Crystal & Space group & Case & Functional & Remark & Volume [Å³/atom] & experiment \\
\hline
GaSBr & Pmn2$_1$ & - & r2SCAN+D3(BJ) & - & 25.5 & - \\
In2GaP3 & I-4m2 & -0.75% biaxial strain in the (001) plane & PBEsol & - & 23.4 & - \\
AlZn$_2$Au$_3$ & Cmmm & at 5 GPa & PET-OMat-S (machine-learned potential) & - & 15.6 & - \\
SnC (tin carbide) & P4$_2$/mnm & - & rSCAN & - & 16.8 & - \\
LaHBrI & R3m & at 1 GPa & HSE06+D3 & - & 26.8 & - \\
Ti$_8$CO & Fm$\bar{3}$m & - & r2SCAN & - & 14.6 & - \\
Pd$_2$Ti & I4/mmm & - & MACE-MPA-0 (machine-learned potential) & - & 15.7 & - \\
Pb$_2$Ge$_2$STe$_3$ & R3m & - & PBEsol & - & 27.7 & - \\
Tl$_3$VO$_4$ (thallium(I) orthovanadate) & Imm2 & - & PBEsol & - & 19.1 & - \\
SnIn$_2$S$_5$ & P1 & - & PBEsol & - & 28.9 & - \\
CaGeIn$_4$S$_8$ & R3m & - & r2SCAN & - & 24.2 & - \\
Co$_3$KCs$_2$Se$_6$ & C2/m & -2.4% biaxial strain in the (100) plane & MACE-MPA-0 (machine-learned potential) & - & 22.6 & - \\
Ir6SiGe & I-42m & +2.25% uniaxial strain along [001] & r2SCAN-L & - & 14.4 & - \\
hcp cobalt & P6$_3$/mmc & - & EAM (force field) & - & 11.1 & volume 11.08 Å³/atom (diffraction) \\
RuFePd$_2$Sr$_2$Ge$_4$ & C222 & - & vdW-DF2 & doubtful & 21.5 & - \\
Ni$_5$Pt & P$\bar{6}$m2 & - & MS-B86bl & doubtful: the cell isn't fully relaxed & 11.6 & - \\
HfNbInC & P-3m1 & - & rVV10 & - & 17.1 & - \\
Cs2RbAsF6 & Fm-3m & +1.6% uniaxial strain along [110] & r2SCAN & - & 21.1 & - \\
AlB2-type magnesium diboride & P6/mmm & -1.5% uniaxial strain along [11-20] & r2SCAN & - & 9.4 & unstrained MgB2 (P6/mmm): volume 9.68 Å³/atom (diffraction) \\
Zn$_4$In$_3$Pd & P4/mmm & - & PET-OMAD-S (machine-learned potential) & doubtful: it relaxed to a cell whose proportions differ from the given one's by over 8% & 18.2 & - \\
NbHfN$_2$ & P$\bar{3}$m1 & - & PBEsol & - & 10.9 & - \\
CaSiN$_2$ (calcium silicon nitride) & I$\bar{4}$2d & - & r2SCAN+rVV10 & - & 11.9 & CaSiN2 (Pbca): volume 12.11 Å³/atom (150 K, diffraction) \\
Ta$_2$Si (ditantalum silicide) & I4/mcm & - & r2SCAN & - & 16.0 & - \\
C$_7$Ge$_4$Si & P3m1 & - & HSEsol+SOC & - & 10.9 & - \\
Al$_3$PAs$_2$ & P3m1 & - & r2SCAN-L & - & 21.9 & - \\
CsCl-type nickel monoaluminide & - & -2% uniaxial strain along [110] & mBEEF & - & 11.5 & unstrained NiAl (Pm-3m): volume 11.96 Å³/atom (diffraction) \\
Pt$_2$FeTi & Fmmm & - & r2SCAN+rVV10 & - & 14.3 & - \\
PtZrSe$_2$Te$_2$ & P3m1 & +0.75% uniaxial strain along [11-20] & r2SCAN+D3(BJ) & - & 25.8 & - \\
AlGa$_3$AsSb$_3$ & Cm & - & MACE-MPA-0 (machine-learned potential) & - & 28.2 & - \\
AgRhGeS4 & Imma & - & r2SCAN & - & 18.8 & - \\
Au$_2$AgNa$_3$C$_6$ & C2/m & - & PBEsol & - & 18.0 & - \\
RhIrBaO$_6$ & P312 & +1% uniaxial strain along [0001] & HISS+SOC & - & 14.8 & - \\